Crystal & Space group & Case & lab value & Theory & Remark & Result \\
\hline
CsTi2Bi2O & P4/mmm & - & - & r2SCAN+rVV10 & the magnetic order is undecided & largest local moment 0.29 μB; spontaneous magnetization 0.00 T; abs(P(EF)) 0.00 %; ferromagnetic stabilization energy relative to the lowest competing magnetic order -1 meV per magnetic atom \\
GaB26As27 & I-4m2 & - & - & r²SCAN & - & density ρ 5.22 g/cc; decomposition energy (negative if stable) 43 meV per atom; cohesive energy per atom 4.56 eV atom⁻¹ \\
MgNiGa & P4/nmm & - & - & r²SCAN & - & density ρ 5.36 g/cc; decomposition energy (negative if stable) 106 meV per atom; cohesive energy per atom 3.34 eV atom⁻¹; density of states at the Fermi level 0.51 per eV per atom \\
Mg3Nb6O11 & P-3m1 & - & - & r2SCAN0 & - & computed energy gap 2.16 eV \\
GaPaO4 & I41/a & neutral O vacancy, O-rich & - & HSE06 & - & energy of formation 4.83 eV \\
La6Cu7Sb8 & R3 & (10-10) surface & - & r²SCAN & - & surface energy 0.91 J m-2 \\
KBa5BiZn3Ge5O21 & P21 & - & - & r²SCAN & - & density ρ 5.08 g/cc; decomposition energy (negative if stable) 35 meV per atom \\
Ba5Ga2 & Ibam & - & - & PBEsol & - & mean atomic volume 38.9 Å^3/atom \\
MgAl2O4 & R3m & - & MgAl2O4 (Fd-3m): volume 9.87 Å³/atom (diffraction) & HSE06 & - & mean atomic volume 9.4 Å^3/atom \\
Al2Ge3O9 & P-1 & - & - & r²SCAN & - & E_f -2.32 eV atom⁻¹ \\
BaBr2F8 & I-4 & - & - & r²SCAN & - & E_f -1.86 eV atom⁻¹ \\
BaGe4O9 & P321 & - & - & a search for surface states (r2SCAN) & a learned potential puts a cut that couldn't be used 0.35 J/m² lower & computed extent of unoccupied surface states into the band gap 0.06 eV; computed extent of occupied surface states into the band gap 1.36 eV \\
BaMg2N2 & P-3m1 & - & - & DD-RSH-CAM with spin-orbit coupling & - & computed energy gap 2.28 eV \\
YBiTeO6 & P212121 & - & - & HSE06 & - & computed Eg^dir 4.40 eV; density ρ 6.79 g/cc; decomposition energy (negative if stable) -14 meV per atom \\
Sr2NiO4 & I4/mmm & - & - & r2SCAN+U & - & mean atomic volume 12.9 Å^3/atom \\
Rb3BAs2 & C2/c & (010) surface & - & r2SCAN+rVV10 & - & surface energy 0.24 J m-2 \\
(112)-oriented Sc5Zr2B13 surface & Pm & - & - & r²SCAN & - & surface energy 2.29 J m-2 \\
LaCu4Ga & Cmmm & - & - & r²SCAN & - & net magnetization 0.00 Bohr magnetons per atom \\
T′-La2PdO4 & I4/mmm & - & density 7.177 g/cm³ (powder, X-ray) & r²SCAN & - & density ρ 7.16 g/cc; decomposition energy (negative if stable) 41 meV per atom; cohesive energy per atom 6.14 eV atom⁻¹ \\
Y6Zr3N8F2 & R-3m & - & - & r2SCAN+rVV10 & - & mean atomic volume 13.7 Å^3/atom \\
Sc8HTe12 & C2 & nonmagnetic calculation & - & r2SCAN+rVV10 & - & E_f -1.31 eV atom⁻¹ \\
NaCa5GeAsO2 & Pmma & - & - & r²SCAN & - & mean atomic volume 20.1 Å^3/atom \\
Pb2BeSi2O7 & C2/c & - & - & r²SCAN & - & optical dielectric constant calculated with r2SCAN 3.85 \\
Cs3TiMo2(SO4)6 & P-1 & - & - & r2SCAN+U & the magnetic order is undecided & net magnetization 0.19 Bohr magnetons per atom \\
Gd8V7O24 & P-1 & - & - & r²SCAN & - & bulk modulus B 168 GPa \\
Hf5Re12Os12 & I-43m & - & - & r²SCAN & - & shear modulus G 136 GPa; tensile modulus 358 GPa \\
PdSc2Te2 & I4/mmm & - & - & r2SCAN+rVV10 & - & density ρ 6.26 g/cc; cohesive energy per atom 4.60 eV atom⁻¹; density of states at the Fermi level 0.505 per eV per atom \\
ZnAlSbTe & Cc & - & - & r2SCAN+rVV10 & - & net magnetization 0.00 Bohr magnetons per atom \\
Ca4Bi9CdSbO30 & P3 & - & - & r2SCAN+rVV10 & - & shear modulus G 45 GPa; tensile modulus 118 GPa \\
CuHgZnAlTe4 & Pc & - & - & r2SCAN+rVV10 & - & E_f -0.37 eV atom⁻¹ \\
Ag2MgGeO4 & I-4 & - & - & r²SCAN & - & density ρ 5.70 g/cc; decomposition energy (negative if stable) 42 meV per atom; cohesive energy per atom 4.32 eV atom⁻¹ \\
KBa3MgTa3N8 & P21/c & - & - & r²SCAN & - & bulk modulus B 75 GPa \\